When Na2WO4 (Fd-3m) is measured, the volume is 13.59 Å³/atom (298 K, diffraction).
Q: What does r2SCAN+U give for cubic Na2WO4?
A: The volume is 13.4 Å³/atom.

In the lab, ZrMo2O8 (C2/c) shows a volume of 13.00 Å³/atom (diffraction).
Q: What does r2SCAN+rVV10 give for ZrMo2O8 in C2?
A: The volume is 12.8 Å³/atom.

Task: estimate the r²SCAN result for La6NbO12 in R-3.
Answer: volume 16.1 Å³/atom

Q: What does r²SCAN give for Nb8Ga3C7 in R-3m?
A: The volume is 13.1 Å³/atom.